DFT (PBEsol) predicts that ScTiBiAlO6 (space group No. 146) (+1.6% biaxial strain in (0001), no Poisson relaxation) has a computed E_gap of 0.00 eV. DFT-LDA gives Pb3C2Ge (space group P3m1) (at 1 GPa) a computed E_gap of 0.00 eV. RPBE predicts that GaAlAs2 (space group No. 1) has a computed E_gap of 1.09 eV. LAK predicts that Ru3Ir (space group No. 25) has a computed E_gap of 0.00 eV. r2SCAN meta-GGA gives ScAuGe (space group No. 186) (pressurized to 10 GPa) a computed E_gap of 0.00 eV. HSE06@PBE gives 4H-SiC (space group P63mc) (-2.4% biaxial strain in the (0001) plane, other dimensions held) a computed E_gap of 3.03 eV. Measurements on unstrained SiC (4H, P63mc) find a band gap of 3.26 eV (below 5 K). PBE0@PBE gives BiAlO3 (space group No. 160) a computed E_gap of 4.76 eV. DFT (PBEsol) gives MnHfF6 (space group Fm-3m) a computed E_gap of 2.74 eV. GW (G0W0@PBE) predicts that otavite (CdCO3) has a computed E_gap of 4.57 eV. HSE06@PBE predicts that InGaP2 (space group No. 8) has a computed E_gap of 1.48 eV. Measurements on InGaP2 (phase not stated) find a band gap of 1.8 eV. DFT (PBEsol) gives LaLuO3 (space group No. 62) (+1% strain applied along the [001] axis) a computed E_gap of 4.13 eV. In the lab, LaLuO3 (Pnma) shows an optical gap of 5.6 eV (at an unstated temperature, on a single crystal). GW (G0W0@PBE) predicts that rock-salt CsCl has a computed E_gap of 7.57 eV. Experiment gives CsCl (Pm-3m) a band gap of 8.3 eV. DFT (PBE) gives Hg4Se3Te (space group No. 8) a computed E_gap of 0.00 eV. PBE0@PBE gives CdZn3S2Te2 (space group Cmm2) (+1.5% uniaxial strain along [001], other dimensions held) a computed E_gap of 2.16 eV. HSE06@PBE predicts that La2YAl3O9 (space group No. 65) has a computed E_gap of 4.94 eV. GW (G0W0@PBEsol) predicts that TiSiO4 (space group No. 65) has a computed E_gap of 2.94 eV. DFT (PBEsol) gives SnSi2O6 (space group No. 21) (remark: doubtful) a computed E_gap of 3.30 eV. revTPSS gives rutile GeO2 (space group No. 136) a computed E_gap of 1.34 eV. Measurements on GeO2 (P42/mnm) find a band gap of 4.68 eV (rutile). r2SCAN meta-GGA gives Rh3PtNi2Al6 (space group No. 99) (-2.25% biaxial strain in (001), no Poisson relaxation) a computed E_gap of 0.00 eV. MS2 predicts that Hf3ZrO8 (space group No. 115) (biaxial ε∥ = -2.4%, (001) plane) has a computed E_gap of 4.79 eV. r2SCAN meta-GGA predicts that Ta2Nb4CN2 (space group C2) (-1% uniaxial strain along [001]) has a computed E_gap of 0.00 eV. rev-vdW-DF2 predicts that Ta4WVC6 (space group P3m1) (-3.6% biaxial strain in the (0001) plane) has a computed E_gap of 0.00 eV. DFT (PBEsol) predicts that TlNaBa2I6 (space group P4/mmm) has a computed E_gap of 2.41 eV. HSE06 hybrid DFT gives Sn2PtS6 (space group No. 164) a computed E_gap of 1.37 eV.